First-principles data

Crystal & Space group & Case & Functional & Volume [Å³/atom] & experiment \\
\hline
WPd$_7$ & I4/mmm, no. 139 & - & r2SCAN & 14.9 & - \\
MgB$_9$N & R$\bar{3}$m, no. 166 & - & HSE06 & 7.8 & volume 7.96 Å³/atom (293 K, diffraction) \\
HfCrSi & Pnma, no. 62 & spin-paired calculation & r2SCAN & 15.0 & - \\
Re$_2$B$_3$ & P6$_3$/mmc, no. 194 & - & r2SCAN & 9.7 & - \\
Sr5Rh14B10 & Fmmm & - & r2SCAN & 13.8 & volume 13.74 Å³/atom (diffraction) \\
Ca$_2$Fe$_2$N$_3$ & C2/m, no. 12 & - & r2SCAN & 13.2 & - \\
Ca$_7$BiZr$_8$(BO$_3$)$_{16}$ & P$\bar{1}$, no. 2 & - & PBE0 & 11.6 & - \\
Ni7Rh3 & C2/m & - & r2SCAN & 11.7 & - \\
Tb4PdZn3 & P4/mmm & - & r2SCAN & 22.2 & - \\
Er$_2$Fe$_3$Si$_5$ & P4/mnc, no. 128 & - & r2SCAN & 14.3 & - \\
alpha-lithium metaaluminate & - & - & r2SCAN+rVV10 & 7.9 & LiAlO2 (P41212): volume 10.52 Å³/atom (diffraction) \\
TiZnAl2 & P4/mmm & - & r2SCAN & 15.0 & - \\